Calculated properties

compound & space group & system & method & remark & result & experimental value \\
\hline
tetragonal Mg3BN3 & P4/mmm & C on the B site, 1 in every 8 substituted & PET-OMat-S (machine-learned potential) & - & substitution energy E_sub 2.22 eV & - \\
CrB-type VB & Cmcm & (100)-oriented surface, 9.0 Å slab & SCAN+rVV10 & - & E_vac − E_F 4.26 eV & - \\
ScBN2 & P3m1 & (11-20) surface, 6.1 Å film & PBEsol & - & E_surf -0.73 J/m^2 & - \\
rhombohedral potassium silver fluoride KAgF6 & R-3m & Cd on the Ag site, 1 in every 4 substituted & r2SCAN & - & total magnetization of the cell 2.999 μ_B; max. atomic spin moment m_s 0.381 μ_B & - \\
orthorhombic intermetallic TaW5Mo2 & Pbam & neutral W monovacancy (site 1 of 3), 32 atoms per supercell, pure elements as reference & HSE06 & doubtful: it includes the strain energy of another functional's geometry & formation energy 4.91 eV & - \\
tetragonal intermetallic YZr2Zn & P4mm & neutral Y monovacancy, 32 atoms per supercell, pure elements as reference & r2SCAN & - & formation energy 1.45 eV & - \\
hexagonal zirconium niobium aluminum carbide ZrNbAlC & P-6m2 & - & r²SCAN+rVV10 & - & near-Fermi-level density of states (DOS, window half-width ≈ 0.4 eV) 0.351 states/eV per atom & - \\
cubic intermetallic LaYCu2 & Fm-3m & (110)-oriented surface, 7.5 Å slab & PBEsol & - & E_surf 1.04 J/m^2 & - \\
delafossite AgAlO2 & R-3m & Te on the Ag site, Te doping level: 14.3% & AM05 & - & calculated maximum bandgap in the neighbourhood of the Fermi energy 0.862 eV; calculated energy separation between the highest filled and lowest empty states 0.000 eV & undoped AgAlO2 (3-layer polytype, R-3m): band gap 3.2 eV (powder, diffuse reflectance) \\
SnSe & P21/m & sheet, 1 layer & LDA & doubtful: the cells may differ in a second way, such as a distortion that only some of them made, so their differences needn't come from the stated change & ionization potential (IP) 4.34 eV & SnSe (orthorhombic (GeS-type, Pnma)): ionisation energy 4.92 eV ((100) face, XPS secondary cut-off) \\
hexagonal Y4As3Te & P63/mmc & neutral As monovacancy (site 2 of 2), 48 atoms per supercell, pure elements as reference & LDA & doubtful: it includes the strain energy of another functional's geometry & formation energy 4.43 eV & - \\
rhombohedral intermetallic PdNiCu2 & R-3m & (11-20)-oriented surface, 6.5 Å slab & SevenNet-l3i5 (machine-learned potential) & - & E_surf 1.65 J/m^2 & - \\
Cu3Sn & P63/mmc & Mn substituting for Cu, 1 in 18 & HSE06 & - & near-Fermi-level density of states (DOS, window half-width ≈ 0.4 eV) 0.233 states/eV per atom; spin polarisation in the vicinity of the Fermi level 1.02 %; total magnetization of the cell 4.212 μ_B; max. atomic spin moment m_s 4.312 μ_B & - \\
MgLaNO & Pmc21 & neutral N vacancy, 32-atom cell, from the pure elements & HSE06 & - & formation energy 2.47 eV & - \\
PtAu3 & Pmmm & - & v2-sregTM & - & near-Fermi-level density of states (DOS, window half-width ≈ 0.4 eV) 0.409 states/eV per atom & - \\
Sc3GaAl2N6 & P3m1 & C substituting for N (site 6 of 6), 1 in 18 & r2SCAN & - & substitution energy E_sub 3.79 eV & - \\